{"compound": "Na2ZnSnSeTe3", "space_group": "Cm", "method": "optB88-vdW", "remark": "doubtful: it includes the strain energy of another functional's geometry", "formation energy [eV atom⁻¹]": -0.54}
{"compound": "Pt3Ru", "space_group": "Pm-3m, no. 221", "method": "BEEF-vdW", "formation energy [eV atom⁻¹]": 0.07}
{"compound": "ordered Sn2.5Si0.5Pb2", "space_group": "R3m, no. 160", "method": "LDA", "formation energy [eV atom⁻¹]": 0.16}
{"compound": "ordered Mg0.25Cd0.5Zn0.25S", "space_group": "Pm, no. 6", "method": "PBEsol", "formation energy [eV atom⁻¹]": -0.88}
{"compound": "Hg3NBr3", "space_group": "Pm", "method": "PBEsol", "formation energy [eV atom⁻¹]": -0.11}
{"compound": "PbAl3Hf8", "space_group": "P422, no. 89", "method": "LDA", "remark": "doubtful: it includes the strain energy of another functional's geometry", "formation energy [eV atom⁻¹]": -0.18}
{"compound": "Zn3PbTeSe2S", "space_group": "Pm, no. 6", "method": "BEEF-vdW", "formation energy [eV atom⁻¹]": -0.56}
{"compound": "AgCa", "space_group": "Cmcm, no. 63", "method": "AM05", "formation energy [eV atom⁻¹]": -0.28, "lab value": "formation enthalpy = -56 kJ/mol (alpha-TlI type, solution calorimetry)"}
{"compound": "ZnPt3VNb", "space_group": "I4/mmm, no. 139", "method": "r2SCAN+SOC", "formation energy [eV atom⁻¹]": -0.64}
{"compound": "Y2ZnGa3Al4", "space_group": "P-4m2", "method": "PET-OMAD-S (machine-learned potential)", "formation energy [eV atom⁻¹]": -0.37}
{"compound": "GaCd2PN4", "space_group": "Pmn2_1, no. 31", "method": "LDA", "remark": "doubtful: it includes the strain energy of another functional's geometry", "formation energy [eV atom⁻¹]": -0.46}
{"compound": "SnSc2Te4", "space_group": "Cmmm, no. 65", "method": "HSE06", "formation energy [eV atom⁻¹]": -0.97}
{"compound": "GaPtZrLi", "space_group": "F-43m, no. 216", "method": "LDA", "remark": "doubtful: it includes the strain energy of another functional's geometry", "formation energy [eV atom⁻¹]": -0.89}
{"compound": "AlTa2C MAX phase", "method": "SevenNet-0 (machine-learned potential)", "formation energy [eV atom⁻¹]": -0.58}
{"compound": "ordered Ba0.5Sr0.5LaF5", "space_group": "C2, no. 5", "method": "SevenNet-l3i5 (machine-learned potential)", "formation energy [eV atom⁻¹]": -4.08}
{"compound": "Rh2SnCu9", "space_group": "Immm, no. 71", "method": "PBEsol", "formation energy [eV atom⁻¹]": 0.03}
{"compound": "RbK3Po2", "space_group": "P-4m2", "method": "r²SCAN", "formation energy [eV atom⁻¹]": -1.09}
{"compound": "Ge7Si3", "space_group": "R3m", "method": "PBEsol", "formation energy [eV atom⁻¹]": 0.01}
{"compound": "ZnCd6Te7", "space_group": "R3m, no. 160", "method": "PBEsol", "formation energy [eV atom⁻¹]": -0.37}
{"compound": "ordered Mg0.5Zn0.5SiAs2", "space_group": "Pc, no. 7", "method": "PBEsol", "formation energy [eV atom⁻¹]": -0.22}
{"compound": "RbGeP", "space_group": "R3m, no. 160", "method": "PBEsol", "formation energy [eV atom⁻¹]": -0.26}
{"compound": "Mg3CdSe4", "space_group": "Cmmm", "method": "SevenNet-0 (machine-learned potential)", "formation energy [eV atom⁻¹]": -1.02}
{"compound": "ScIn", "space_group": "P4/mmm, no. 123", "method": "AM05", "remark": "doubtful: it includes the strain energy of another functional's geometry", "formation energy [eV atom⁻¹]": -0.48}
{"compound": "AlV6Ge", "space_group": "Amm2, no. 38", "method": "PET-OMat-S (machine-learned potential)", "formation energy [eV atom⁻¹]": -0.21}
{"compound": "Bi3Au4Sr4Sb", "space_group": "P-43m, no. 215", "method": "r2SCAN+SOC", "remark": "doubtful: it includes the strain energy of another functional's geometry", "formation energy [eV atom⁻¹]": -0.81}
{"compound": "NbTa5", "space_group": "Cmmm, no. 65", "method": "RPA@r2SCAN", "formation energy [eV atom⁻¹]": 0.01}
{"compound": "CrTaNb", "space_group": "Imma, no. 74", "method": "r²SCAN", "formation energy [eV atom⁻¹]": 0.14}
{"compound": "ordered Mg0.5Cd0.5PtIn", "space_group": "P-4m2, no. 115", "method": "rMS-RPBEl", "remark": "doubtful: it includes the strain energy of another functional's geometry", "formation energy [eV atom⁻¹]": -0.47}
{"compound": "Zn4Au4MgLiBa2", "space_group": "C2/m, no. 12", "method": "HSE06", "formation energy [eV atom⁻¹]": -0.50}
{"compound": "AlGa2P3", "space_group": "Cmc2_1, no. 36", "method": "BEEF-vdW", "formation energy [eV atom⁻¹]": -0.50}
{"compound": "Al6WTaTi4", "space_group": "C2/m, no. 12", "method": "HSE06", "formation energy [eV atom⁻¹]": -0.35}
{"compound": "Sn2Ag", "space_group": "I4/mcm, no. 140", "method": "PET-OMat-S (machine-learned potential)", "formation energy [eV atom⁻¹]": -0.01}